Simulation summary

Compound & Symmetry & Case & Theory & Volume [Å³ per atom] & lab value \\
\hline
Li2Cu & P4/mmm & - & r2SCAN+SOC & 14 & - \\
SnSe2 (tin diselenide) & I4/mmm & - & DFT-LDA & 24 & SnSe2 (P-3m1): volume = 25.74 Å³/atom (diffraction) \\
YLu2F3Br6 & C2/m & -1% uniaxial strain along [001] & optB88-vdW & 27 & - \\
Al2In3P2Sb3 & R3m & - & r2SCAN+SOC & 29 & - \\
PtGe2 (platinum digermanide) & Pnnm & - & DFT-LDA & 17 & volume = 17.39 Å³/atom (diffraction) \\
ordered BeS0.5Te0.5 & I-42d & under biaxial strain of +2.4% in the (001) plane & PET-OMat-S (machine-learned potential) & 19 & - \\
Mo3RuCN & Imm2 & - & SevenNet-0 (machine-learned potential) & 12 & - \\
MgCdZnO3 & P-3m1 & - & DFT (PBEsol) & 11 & - \\